Within DFT (PBEsol), CaB2Te4 [I4/m, tetragonal] (remark: doubtful) is found to have a mean electronic relative permittivity of 9.672 and a long-wavelength refractive index (mean over directions) of 3.110.

rutile-type ZrO2 was studied in DFT (LDA), where its mean electronic relative permittivity equals 5.142, its long-wavelength refractive index (mean over directions) equals 2.268 and its birefringence (extraordinary less ordinary index) equals 0.141. Measurements on ZrO2 (baddeleyite, P21/c) find a size of the birefringence of 0.07 (single crystal, at 589 nm). Measurements on ZrO2 (phase not stated) find a refractive index of 2.19 (average index). Measurements on ZrO2 (tetragonal, P42/nmc) find an electronic permittivity of 4.9 (orientation average).

RbInAs [C2/m, monoclinic] was studied in DFT (PBEsol) (remark: doubtful), where its mean electronic relative permittivity equals 10.04 and its long-wavelength refractive index (mean over directions) equals 3.168.

Within r2SCAN+D3(BJ), C13H11Br2N2Sb [Cm, monoclinic] is found to have a mean electronic relative permittivity of 3.227 and a long-wavelength refractive index (mean over directions) of 1.796.

Within AK13, AgNa2Cl3 [P-3m1, trigonal] is found to have a mean electronic relative permittivity of 2.509, a long-wavelength refractive index (mean over directions) of 1.584 and a birefringence (extraordinary less ordinary index) of -0.053.

Tl3AsS3 [R3m, rhombohedral] was studied in DFT (PBEsol) (remark: doubtful), where its mean electronic relative permittivity equals 11.38 and its long-wavelength refractive index (mean over directions) equals 3.373.

Within DFT (PBEsol), NaCl is found to have a mean electronic relative permittivity of 2.570, a long-wavelength refractive index (mean over directions) of 1.603 and a birefringence (extraordinary less ordinary index) of 0.000. In experiments on NaCl (Fm-3m), the electronic permittivity is 2.25 (cubic) and the refractive index is 1.5443 (halite, at 589 nm, 291 K).

Within DFT (PBEsol), ZnSiO3 [Ibam, orthorhombic] (uniaxial strain ε = -1% along [001]) is found to have a mean electronic relative permittivity of 2.712 and a long-wavelength refractive index (mean over directions) of 1.647. When unstrained ZnSiO3 (amorphous) is measured, the refractive index is 1.65 (at 589 nm).

Cs3NaAu2Sb2 [Pm, monoclinic] was studied in DFT (PBEsol) (remark: doubtful), where its mean electronic relative permittivity equals 8.565 and its long-wavelength refractive index (mean over directions) equals 2.927.

Ca3HfSnO7 [I4mm] was studied in AK13, where its mean electronic relative permittivity equals 3.630, its long-wavelength refractive index (mean over directions) equals 1.905 and its birefringence (extraordinary less ordinary index) equals 0.050.

Within PBEsol+U, cubic SrTiO3 [Pm-3m, cubic] (+1.2% biaxial strain parallel to (111)) is found to have a mean electronic relative permittivity of 5.830, a long-wavelength refractive index (mean over directions) of 2.414 and a birefringence (extraordinary less ordinary index) of -0.015. Experiment gives unstrained SrTiO3 (Pm-3m) an electronic permittivity of 5.8 (powder, infrared reflectivity fit) and a refractive index of 2.417 (at 580 nm). Experiment gives unstrained SrTiO3 (phase not stated) a size of the birefringence of 0.0024 (single crystal, fully 18O-substituted, approximate low-temperature maximum, under 1.40 kV/cm along [110], rotating analyzer).

Within EV93, Na2SiSe3 [Cmc21, orthorhombic] is found to have a mean electronic relative permittivity of 4.087 and a long-wavelength refractive index (mean over directions) of 2.022.

CdSr2O3 [C2/c, monoclinic] was studied in DFT (PBEsol), where its mean electronic relative permittivity equals 4.660 and its long-wavelength refractive index (mean over directions) equals 2.159.

Within DFT (PBEsol), Ba2TlNbO6 [R-3] is found to have a mean electronic relative permittivity of 5.674, a long-wavelength refractive index (mean over directions) of 2.382 and a birefringence (extraordinary less ordinary index) of -0.026.

RbBeSb [P63/mmc, hexagonal] was studied in DFT (PBEsol) (remark: doubtful), where its mean electronic relative permittivity equals 8.045 and its long-wavelength refractive index (mean over directions) equals 2.836.

α-Li3N (-1.2% biaxial strain parallel to (0001)) was studied in DFT (LDA), where its mean electronic relative permittivity equals 5.777 and its long-wavelength refractive index (mean over directions) equals 2.404. Experimentally, unstrained Li3N (P6/mmm) has a refractive index of 2.12 (at 589 nm).

Within HLE16, Tl2CdZnF6 [Fm-3m, cubic] is found to have a mean electronic relative permittivity of 2.523, a long-wavelength refractive index (mean over directions) of 1.588 and a birefringence (extraordinary less ordinary index) of 0.000.

cubic Na3SbSe4 [I-43m, cubic] (at 6 GPa) was studied in DFT (PBEsol) (remark: doubtful), where its mean electronic relative permittivity equals 8.574 and its long-wavelength refractive index (mean over directions) equals 2.928.

ZrTi2Pt3Si3 [P3m1, trigonal] was studied in HLE16 (remark: doubtful), where its mean electronic relative permittivity equals 20.97 and its long-wavelength refractive index (mean over directions) equals 4.579.

Within DFT (PBEsol), RbNiO6I [P312, trigonal] (remark: doubtful) is found to have a mean electronic relative permittivity of 5.027 and a long-wavelength refractive index (mean over directions) of 2.242.

Within DFT (r2SCAN), C12H10Cl2CdN2O4 [P-1, triclinic] is found to have a mean electronic relative permittivity of 2.917 and a long-wavelength refractive index (mean over directions) of 1.708.

Within PBEsol+D3(BJ), rock-salt RbF is found to have a mean electronic relative permittivity of 2.183, a long-wavelength refractive index (mean over directions) of 1.478 and a birefringence (extraordinary less ordinary index) of 0.000. In experiments on it, the electronic permittivity is 1.93 (NaCl structure, 290 K) and the refractive index is 1.396 (at 589 nm, 298 K).

Within r2SCAN+D3(BJ)-ATM, Zn2P2O7 [P21/c, monoclinic] is found to have a mean electronic relative permittivity of 2.987 and a long-wavelength refractive index (mean over directions) of 1.728.

Within DFT (PBEsol), CuSnCl3 [Pm, monoclinic] (remark: doubtful) is found to have a mean electronic relative permittivity of 4.579 and a long-wavelength refractive index (mean over directions) of 2.140.

H8Zn3P2O12 [P21/c, monoclinic] was studied in AK13, where its mean electronic relative permittivity equals 2.534 and its long-wavelength refractive index (mean over directions) equals 1.592. As measured, H8Zn3P2O12 (α-hopeite, Pnma) has a refractive index of 1.572.

Sn3Si2GeN8 [Cm, monoclinic] (at 2.5 GPa) was studied in DFT (PBEsol) (remark: doubtful), where its mean electronic relative permittivity equals 6.944 and its long-wavelength refractive index (mean over directions) equals 2.635.

Within DFT (PBEsol), CsAuTe [Cmcm, orthorhombic] is found to have a mean electronic relative permittivity of 5.074 and a long-wavelength refractive index (mean over directions) of 2.252.

LiBaOH [P4/nmm, tetragonal] was studied in HLE16, where its mean electronic relative permittivity equals 3.591, its long-wavelength refractive index (mean over directions) equals 1.895 and its birefringence (extraordinary less ordinary index) equals -0.014.

Li2SiSe3 [Cc, monoclinic] was studied in AK13, where its mean electronic relative permittivity equals 4.184 and its long-wavelength refractive index (mean over directions) equals 2.045.

C6H11I3N2O [P21/c, monoclinic] was studied in SOGGA, where its mean electronic relative permittivity equals 3.760 and its long-wavelength refractive index (mean over directions) equals 1.939.

CdH2F4 [Fddd] was studied in EV93, where its mean electronic relative permittivity equals 2.190 and its long-wavelength refractive index (mean over directions) equals 1.480.

Cs2PoI6 [Fm-3m] (+4.5% biaxial strain in the (110) plane, other dimensions held) was studied in DFT (r2SCAN), where its mean electronic relative permittivity equals 3.972 and its long-wavelength refractive index (mean over directions) equals 1.993.